PbSi4Ge5 (I-4, no. 82), neutral interstitial oxygen, 30-atom cell by DFT (r2SCAN) → theoretical width of the largest electronic gap close to EF 0.582 eV, theoretical energy separation between the highest filled and lowest empty states 0.582 eV
HfZrS2Se2 (P-3m1), Bi substituting for Hf, 1 in 4 by r2SCAN+D3(BJ) (remark: doubtful: the k-mesh, or the interpolation on it, may be too coarse) → theoretical width of the largest electronic gap close to EF 0.541 eV
ordered W0.5Mo0.5S1.5Se0.5 (P3m1, no. 156), tantalum-on-tungsten substitution, 1 in 4 by DFT (PBE) → theoretical width of the largest electronic gap close to EF 0.610 eV, theoretical energy separation between the highest filled and lowest empty states 0.000 eV
HfZr3O8 (Pmm2), neutral O vacancy (site 5 of 6), 24-atom cell by DFT (LDA) → theoretical width of the largest electronic gap close to EF 2.610 eV, theoretical energy separation between the highest filled and lowest empty states 0.848 eV
GeSi2N4 (Pm, no. 6) by HSE03 → theoretical width of the largest electronic gap close to EF 4.984 eV, theoretical energy separation between the highest filled and lowest empty states 4.984 eV
Ge2SiN4 (R3m, no. 160), carbon-on-nitrogen substitution (site 4 of 4), 12.5% C by hybrid DFT (HSE06) (remark: doubtful) → theoretical width of the largest electronic gap close to EF 1.410 eV, total magnetic moment per cell 0.994 μ_B, highest spin moment of any atom 0.311 μ_B
HInO2 (Pmn2_1, no. 31), neutral vacant hydrogen site, 32-atom cell by HSE06+D3(BJ) (remark: doubtful) → theoretical width of the largest electronic gap close to EF 2.139 eV [experiment: HInO2 (Pmn21): optical gap 3.7 eV (at an unstated temperature, by diffuse reflectance, on a powder)]
ordered In0.5Ga0.5P (P3m1, no. 156), neutral vacant phosphorus site (site 1 of 6), 36-atom cell by r2SCAN+D3(BJ) → theoretical width of the largest electronic gap close to EF 0.612 eV, theoretical energy separation between the highest filled and lowest empty states 0.000 eV [experiment: undoped In0.5Ga0.5P (phase not stated): band gap 1.86 eV (lattice-matched to GaAs; varies with ordering)]